Simulation summary

compound	space group	case	functional	remark	result	experimental value
MgCd2Se3	P21	-	vdW-DF	-	hole effective mass mh* harmonically averaged over directions 0.372 mₑ	-
tetragonal AlYScN₃	I4mm	-	PBE	-	hole effective mass mh* harmonically averaged over directions 0.411 mₑ	-
ordered ReSe₁.₅S₀.₅	-	freestanding sheet	GLLB-SC	-	hole effective mass mh* harmonically averaged over directions 1.427 mₑ	-
GePSe3	C2/m	-	PBE	-	hole effective mass mh* harmonically averaged over directions 0.426 mₑ	-
trigonal Ga₂InScO₆	P3̄m1	-	r2SCAN	-	hole effective mass mh* harmonically averaged over directions 2.354 mₑ; isotropic shear modulus μ (Hill approximation) 87.40 GPa; modulus of elasticity (Hill average) 229.0 GPa; elastic stiffness c11 307.9 GPa; elastic stiffness c12 159.5 GPa	-
BaB2ZrO6	R-3	-1% biaxial strain in the (0001) plane	PW91	doubtful	hole effective mass mh* harmonically averaged over directions 4.746 mₑ	-
tetragonal Ba₂S₃	I4₁md	-	WC	-	hole effective mass mh* harmonically averaged over directions 1.136 mₑ	-
tetragonal AlLaS₃	I4̄m2	-	PBE	doubtful	hole effective mass mh* harmonically averaged over directions 1.487 mₑ	-
delafossite CuTaN2	R-3m	-1.6% biaxial strain in the (10-10) plane	r2SCAN	-	hole effective mass mh* harmonically averaged over directions 0.329 mₑ; E_strain 10.94 meV atom⁻¹; mean biaxial stress (tension positive) -8.726 GPa	-
tetragonal ordered AlAs₀.₅Sb₀.₅	P4̄m2	-	mBJ	-	hole effective mass mh* harmonically averaged over directions 0.258 mₑ	-
cubic Ga₂CdS₄	Fd3̄m	-	SCAN	-	hole effective mass mh* harmonically averaged over directions 0.692 mₑ	Ga2CdS4 (I-4): hole mass = 0.59 m_e (single crystal, 10 K, analysis of measured exciton spectra)
TiSi4C5	R3m	-	mBJ	-	hole effective mass mh* harmonically averaged over directions 0.786 mₑ	-